DFT results

r2SCAN meta-GGA run on Li2PtO2 (Immm, orthorhombic) finished: computed band-gap energy = 2.09 eV
DFT (PBEsol) run on In5GaAsPSb4 (Cm), +0.5% uniaxial strain along [100] finished: mean atomic volume = 30.9 Å^3/atom
r2SCAN+D3(BJ) run on SrAgAs (P-6m2) finished: near-Fermi-level density of states (DOS, window half-width ≈ 0.4 eV) = 0.142 states/eV per atom
r2SCAN meta-GGA run on Ga4AlPSb4 (R3m, rhombohedral) finished: ρ_calc = 5.025 g cm⁻³, average nearest-neighbour interatomic distance = 2.566 angstrom, cell length a = 4.254 angstrom, c = 52.12 angstrom, mean P-site bond distance (CN = 4) = 2.498 angstrom
PET-MAD-S 1.6 (machine-learned potential) run on La6Al3Ga2Ge (C2, monoclinic) finished: mean atomic volume = 28.1 Å^3/atom
r2SCAN meta-GGA run on B1 TaC, uniaxial strain ε = +3% along [110] finished: near-Fermi-level density of states (DOS, window half-width ≈ 0.2 eV) = 0.305 states/eV per atom, Fermi-surface average of vF = 9.749 10⁵ m/s, direction-averaged Drude plasma frequency = 8.334 eV, direction-averaged ρλ = 7.103 10⁻¹⁶ Ω m², uniaxial stress (tension positive) = 13.79 GPa; vs lab value: unstrained TaC (Fm-3m): plasma energy = 7.9 eV (fit to optical phase data)
rev-vdW-DF2 run on Sr3ZnMg3Si2 (P-62m), on the lattice of Sr3ZnAl3Si2 finished: near-Fermi-level density of states (DOS, window half-width ≈ 0.2 eV) = 0.661 states/eV per atom
B3LYP run on CaO (P42/mnm, tetragonal) finished: computed band-gap energy = 4.88 eV; vs lab value: CaO (Fm-3m): band gap = 7.0 eV
HSE06 hybrid DFT run on V2O (P-3m1, trigonal) finished: near-Fermi-level density of states (DOS, window half-width ≈ 0.2 eV) = 0.441 states/eV per atom, Fermi-surface average of vF = 3.468 10⁵ m/s
rVV10 run on PtSSe (P-3m1) finished: enthalpy of formation = -0.39 eV per atom
PET-MAD-S 1.6 (machine-learned potential) run on TiCu2Al3 (Pm, monoclinic) finished: enthalpy of formation = -0.23 eV per atom
optB88-vdW run on ScGeNO2 (Imma, orthorhombic) (remark: doubtful: it includes the strain energy of another functional's geometry) finished: enthalpy of formation = -1.89 eV per atom
r2SCAN meta-GGA run on Fe5NiGa2 (I4/mmm, tetragonal) finished: magnetization M = 1.58 μB/atom
r2SCAN meta-GGA run on TiCuAl2 (P4/mmm, tetragonal) finished: cell length a = 3.926 angstrom, c = 3.751 angstrom, ρ_calc = 4.749 g cm⁻³, average nearest-neighbour interatomic distance = 2.715 angstrom
WC run on VPbO2 (R-3m) finished: magnetization M = 0.45 μB/atom
DFT (PBEsol) run on Ta2PtAl3 (P3m1, trigonal) finished: lowest Γ-point phonon frequency excluding acoustic modes (imaginary reported as negative) = -46.23 1/cm